Simulation summary

* orthorhombic AlInSe2 (Pmmm), 3/3 superlattice: MS-B86bl average DOS within approximately ±0.4 eV of the Fermi level 0.255 states/eV per atom
* CdI2-type vanadium ditelluride: rev-vdW-DF2 average DOS within approximately ±0.4 eV of the Fermi level 0.851 states/eV per atom, spin polarisation near the Fermi level 21.05 %, maximum local spin moment 0.776 Bohr magnetons
* TaSnS3Se (Pmc21): r2SCAN+rVV10 volume per atom 23.0 A^3/atom
* rock-salt tin(II) telluride (Fm-3m): SG4 volume per atom 30.6 A^3/atom [experiment: volume 31.11 Å³/atom (diffraction)]
* orthorhombic Ga4N2PAs (Amm2): r2SCAN meta-GGA volume per atom 16.0 A^3/atom
* GaAlSeS, free-standing 2D crystal, bilayer, one layer rotated by 180°, Se directly above S: r2SCAN+D3(BJ) adhesion energy between the two layers 0.166 J/m2
* Cr4AsP (P4/mmm), 1 + 1 superlattice: DFT (PBEsol) (remark: not the ground state) bulk modulus K 167 GPa
* tetragonal Ti2Cu3 (I4/mmm): HSE06 hybrid DFT net spin moment 0.33 μ_B/atom